Computed values

Task: estimate the SG4 result for CuAgSbO3 in Pc (at 10 GPa).
Answer: theoretical minimum direct band gap 1.414 eV

Task: estimate the DFT-LDA result for Pb4SnSe4Te in R3m (remark: doubtful: the gap is so narrow that the bands may be crossed or inverted).
Answer: theoretical minimum direct band gap 0.107 eV
When Pb4SnSe4Te (alloy, Fm-3m) is measured, the band gap is 0.14 eV (300 K, handbook value).

Q: What does DFT-LDA give for Se2S in P1 (-3.6% biaxial strain in the (001) plane)?
A: The theoretical minimum direct band gap is 1.244 eV.

Q: What does rVV10 give for C14H22Cl2Cu2N4O2 in P-1?
A: The theoretical minimum direct band gap is 0.857 eV.

Q: What does HSE give for IrBiSe in P213 (+1.6% uniaxial strain along [111], other dimensions held)?
A: The theoretical minimum direct band gap is 1.608 eV, the E_strain is 3.562 meV/atom and the uniaxial normal stress (compression negative) is 3.525 GPa.

Q: What does r²SCAN give for Na2MgH4 in I4/mmm?
A: The theoretical minimum direct band gap is 4.588 eV.

Task: estimate the HISS result for CH6BF4N3 in R3m.
Answer: theoretical minimum direct band gap 8.316 eV
Measurements on CH6BF4N3 (R3m) find an optical gap of 6.42 eV (UV transmission cut-off edge).

Task: estimate the HSE06+D3 result for C4H5N3O2 in P1 (-2% uniaxial strain along [010]).
Answer: theoretical minimum direct band gap 3.351 eV, hole effective mass (harmonic mean over directions) 1.574 m₀, E_strain 0.699 meV/atom and uniaxial normal stress (compression negative) -0.706 GPa

Task: estimate the r²SCAN result for Rb2Sn2PBi in P3m1 (remark: doubtful: the gap is so narrow that the bands may be crossed or inverted).
Answer: theoretical minimum direct band gap 0.035 eV

Q: What does r²SCAN give for delafossite copper gallium oxide in R-3m?
A: The theoretical minimum direct band gap is 2.137 eV.
Experimentally, CuGaO2 (Pna21) has a band gap of 1.47 eV (powder, diffuse reflectance absorption edge).

Q: What does HSE give for Au6Si2O7 in C2/m (remark: doubtful)?
A: The theoretical minimum direct band gap is 0.661 eV.

Q: What does HSE06+D3 give for SnPtSSe3 in Pm?
A: The theoretical minimum direct band gap is 1.632 eV, the shear modulus (VRH average) is 23.19 GPa, the Young's modulus E in the Hill approximation is 57.22 GPa and the VRH Poisson's ratio is 0.234.

Q: What does HSE give for RbBiCl6 in R-3m (on the lattice of CsBiCl6)?
A: The theoretical minimum direct band gap is 1.986 eV.

Task: estimate the DFT-LDA result for LiBi4Nb3O14 in C2/c.
Answer: theoretical minimum direct band gap 2.945 eV
Measurements on it find a band gap of 3.0 eV.

Q: What does PBE0-1/3 give for C5H5NTe3 in P-1 (at 3 GPa) (remark: doubtful)?
A: The theoretical minimum direct band gap is 1.935 eV.

Task: estimate the vdW-DF-cx result for Li2CdGeS3Te in Cm.
Answer: theoretical minimum direct band gap 1.478 eV

Q: What does TASK give for NaLuTe2 in R-3m?
A: The theoretical minimum direct band gap is 3.575 eV.

Task: estimate the r²SCAN result for KLaSn2O6 in P4/mmm (-1.2% uniaxial strain along [100]).
Answer: theoretical minimum direct band gap 2.914 eV

Task: estimate the HSE result for Ba2Cu2Cd2Te5 in C2/m.
Answer: theoretical minimum direct band gap 1.565 eV, shear modulus (VRH average) 15.15 GPa, Young's modulus E in the Hill approximation 39.01 GPa, VRH Poisson's ratio 0.287, polycrystalline longitudinal sound velocity 2.913 km/s and transverse sound velocity vt of the polycrystalline aggregate 1.593 km/s

Task: estimate the PBEsol+D3(BJ) result for montroydite (HgO) in Pnma (remark: doubtful: it relaxed to a cell whose proportions differ from the given one's by over 8%).
Answer: theoretical minimum direct band gap 0.661 eV

Q: What does HSE give for tellurium trioxide (TeO3) in P6_322?
A: The theoretical minimum direct band gap is 2.080 eV and the optical transition energy (median) is 9.892 eV.

Q: What does r²SCAN0 give for Ga2Al2BAs5 in R3m?
A: The theoretical minimum direct band gap is 1.713 eV.

Q: What does HSE give for ordered Sr0.5Ca0.5SO4 in R-3 (+1.6% uniaxial strain along [0001], other dimensions held)?
A: The theoretical minimum direct band gap is 7.964 eV, the hole effective mass (harmonic mean over directions) is 2.826 m₀, the E_strain is 0.310 meV/atom and the uniaxial normal stress (compression negative) is 0.975 GPa.

Q: What does GGA-PBEsol give for Ta2NbPO10 in Cm?
A: The theoretical minimum direct band gap is 2.399 eV.

Q: What does HSE give for ordered Mg0.5Cd0.5S in P3m1 (-1% biaxial strain in the (10-10) plane)?
A: The theoretical minimum direct band gap is 3.020 eV, the hole effective mass (harmonic mean over directions) is 0.612 m₀, the E_strain is 1.264 meV/atom and the average of the two in-plane principal stresses (tension taken as positive) is -0.838 GPa.

Task: estimate the HSE result for CdPb4Te5 in I4/mmm.
Answer: theoretical minimum direct band gap 1.335 eV

Q: What does PBE0 give for CdSn3O4 in I4mm (at 8 GPa)?
A: The theoretical minimum direct band gap is 2.296 eV.

Q: What does HSE06+D3(BJ) give for C4H8N12O6 in P21/c?
A: The theoretical minimum direct band gap is 3.146 eV.

Task: estimate the HSE result for cubic perovskite LAO.
Answer: theoretical minimum direct band gap 5.048 eV and optical transition energy (median) 10.58 eV
Experimentally, LaAlO3 (R-3c) has a band gap of 5.6 eV (single crystal, optical measurement).

Q: What does GFN1-xTB (tight binding) give for ordered Ge0.875Si0.125 in Cm?
A: The theoretical minimum direct band gap is 0.177 eV.

Q: What does SCC-DFTB+LJ (tight binding) give for C16H8S3 in P2_12_12_1?
A: The theoretical minimum direct band gap is 2.557 eV.

Task: estimate the DFT-LDA result for ordered Hg0.4Cd0.6S0.8Se0.2 in I-4m2 (on the lattice of Hg2Mg3S4Se).
Answer: theoretical minimum direct band gap 0.414 eV